* GeHf₂N₄ [No. 11]: LDA density 8.097 g/cm³, mean distance to the nearest neighbour 1.933 Å, lattice constant a 7.865 Å, lattice constant b 3.329 Å, lattice constant c 8.543 Å, β of the conventional cell 117.1 °
* ZrCrN₂ [No. 187]: SevenNet-0 (machine-learned potential) lowest optical phonon at the zone centre (negative if imaginary) -214.3 cm⁻¹
* AlVAs₂Br₂ [No. 119], (001) plane strained biaxially by +2%: PBEsol (remark: doubtful) strain normal to the (001) plane -1.184 %
* LaAsS₃ [No. 11]: PBE hole mass (harmonic mean over directions) 0.710 m_e
* spinel LiTi₂O₄ [No. 227], (001) plane strained biaxially by +4.5%: r2SCAN density of states within about 0.4 eV of the Fermi level 0.351 states/eV per atom
* AgBiSbI [R3m]: LDA (remark: doubtful) elastic constant C44 12.08 GPa, Poisson's ratio (Hill average) 0.349
* VS₂ [No. 160]: PBE+D3(BJ) density 3.929 g/cm³, mean distance to the nearest neighbour 2.337 Å, lattice constant a 3.138 Å, lattice constant c 17.11 Å, mean distance from the V site to its 6 nearest neighbours 2.338 Å
* ordered W₀.₅Mo₀.₅O₃ [No. 6], (001) plane strained biaxially by +1%: LDA (remark: doubtful) hole mass (harmonic mean over directions) 1.735 m_e
* Pb3Cu3Sb2WO14 [P321]: PBE largest spin moment on one atom 0.605 μB
* TiAl3C3 [P63/mmc], -1% biaxial strain in the (0001) plane: PBE energy relative to the unstrained cell 3.218 meV/atom, mean in-plane stress, positive in tension -4.713 GPa
* YGa₂Al₃N₆ [No. 8]: HSE06@PBE calculated band gap 3.70 eV
* HgZnTe2 [P3m1], on the lattice of CdZnTe2: MACE-MPA-0+D3(BJ) (machine-learned potential) (remark: without LO-TO splitting) highest zone-center phonon frequency 168 cm⁻¹
* ZrW2MoN4 [P2/m], -0.8% uniaxial strain along [100]: PBEsol energy relative to the unstrained cell 0.930 meV/atom, uniaxial stress, positive in tension -3.486 GPa
* ScAlO₃ [No. 155], [0001] axis strained uniaxially by +1%: rigid-ion Morse (force field) energy relative to the unstrained cell 0.917 meV/atom, uniaxial stress, positive in tension 2.916 GPa
* MgCu₂TiO₄ [No. 12], (100) plane strained biaxially by +1%: PBE volume 11.9 Å³ per atom
* Rb4Cd3MnF12 [R-3m]: PBE+U volume 18.7 Å³ per atom
* CeAlGe [No. 109]: PBEsol net magnetic moment 0.30 μB per atom [measured: saturation moment per atom = 0.2667 μB (in a saturating field, along a, 1.8 K, vibrating-sample magnetometry at 140 kOe)]
* Mn₃Ru₄AgO₁₂ [No. 204]: PBE+U net magnetic moment 0.30 μB per atom
* MoReS₄, sheet: PBEsol work function 4.52 eV
* LuMg2 [Fd-3m]: MACE-MPA-0 (machine-learned potential) lowest optical phonon at the zone centre (negative if imaginary) 49.21 cm⁻¹
* ordered InP₀.₂₅As₀.₇₅ [No. 160], [11-20] axis strained uniaxially by -1.2%: PBEsol energy relative to the unstrained cell 0.940 meV/atom, uniaxial stress, positive in tension -0.919 GPa
* ordered In₀.₂₅Ga₀.₇₅Te₀.₅Se₀.₅ [No. 156], [0001] axis strained uniaxially by +2%: PBE+D3(BJ) lattice constant a 3.984 Å, lattice constant c 16.67 Å, density 5.339 g/cm³, mean distance to the nearest neighbour 2.576 Å, shortest distance from Ga to its first shell of neighbours 2.451 Å, longest distance from Ga to its first shell of neighbours 2.651 Å
* AlPO₄ [No. 4], (010) plane strained biaxially by +3%: PBE longest distance from Al to its first shell of neighbours 1.759 Å, strain normal to the (010) plane 0.043 %
* In₂Ge₂O₅ [No. 164]: vdW-DF-cx (remark: doubtful: it includes the strain energy of another functional's geometry) formation energy -1.23 eV per atom
* ordered Hf₀.₅Zr₀.₅GeO₄ [No. 12], [010] axis strained uniaxially by +1.5%: PBE lattice constant a 9.365 Å, lattice constant b 6.256 Å, lattice constant c 4.683 Å, density 6.575 g/cm³, mean distance to the nearest neighbour 1.963 Å, shortest distance from Hf to its first shell of neighbours 2.063 Å
* TiSn₂ [No. 140]: PBEsol (remark: doubtful) lattice constant c 5.411 Å
* BaZnPF [P4/nmm]: LAK hole mass (harmonic mean over directions) 0.568 m_e
* PdS₂ [No. 61], (001) plane strained biaxially by -2.4%: PBE+D3(BJ) (remark: doubtful) energy relative to the unstrained cell 11.34 meV/atom
* InLiO [No. 123], pressurized to 5 GPa: PET-MAD-S 1.6 (machine-learned potential) volume 12.5 Å³ per atom
* ordered In₀.₅Ga₀.₅P [No. 156]: HSE06 calculated band gap 1.42 eV [measured: In0.5Ga0.5P (alloy, F-43m): band gap = 1.9 eV (298 K, direct, random alloy (disordered Ga/In))]
* MgNiO₂ [No. 12]: rigid-ion Morse (force field) volume 9.4 Å³ per atom
* Pt₂Cu₃Al₃ [No. 187]: PBE density 9.115 g/cm³, mean distance to the nearest neighbour 2.495 Å, lattice constant a 4.233 Å, lattice constant c 7.771 Å, mean distance from the Pt site to its 11 nearest neighbours 2.648 Å